{"formula": "Sc3InO", "sg": "Pm-3m", "case": "+0.5% uniaxial strain along [111]", "xc": "PBEsol", "average DOS within approximately ±0.2 eV of the Fermi level [states/eV per atom]": 0.636, "E_strain [meV atom⁻¹]": 0.210, "uniaxial tensile stress (negative in compression) [GPa]": 0.880}
{"formula": "Al2S3", "sg": "I41md, tetragonal", "xc": "evGW0@r2SCAN", "computed smallest direct gap [eV]": 5.199, "measured": "Al2S3 (α, P61): band gap 4.1 eV (300 K)"}
{"formula": "Cr3Ni2O8", "sg": "Cmc21, orthorhombic", "xc": "r2SCAN", "largest local spin magnetic moment μ_spin [μB]": 2.330}
{"formula": "NaAu3MnTe4", "sg": "P-43m", "xc": "rMS-RPBEl", "spin polarization near E_F [%]": 24.09, "largest local spin magnetic moment μ_spin [μB]": 3.813}
{"formula": "NiPtAgCuGa4", "sg": "Pmm2", "case": "on the lattice of NiPtAgCuAl4", "xc": "PBEsol", "average DOS within approximately ±0.2 eV of the Fermi level [states/eV per atom]": 0.327}
{"formula": "C7H13Cl2N", "sg": "P212121, orthorhombic", "case": "under 1 GPa pressure", "xc": "HSE06+D3(BJ)", "remark": "doubtful: the cell isn't fully relaxed", "computed smallest direct gap [eV]": 6.616}
{"formula": "NpP", "sg": "Fm-3m", "xc": "PBEsol+SOC", "average DOS within approximately ±0.2 eV of the Fermi level [states/eV per atom]": 2.659, "largest local spin magnetic moment μ_spin [μB]": 2.852, "largest absolute orbital contribution to an atom's magnetic moment [μB]": 3.409, "measured": "ordered moment 2.2 μB (for Np)"}
{"formula": "In4SSe3Te2", "sg": "R3m, rhombohedral", "case": "in the unit cell of Sb4SSe3Te2", "xc": "r2SCAN+D3(BJ)", "computed bandgap energy [eV]": 0.00}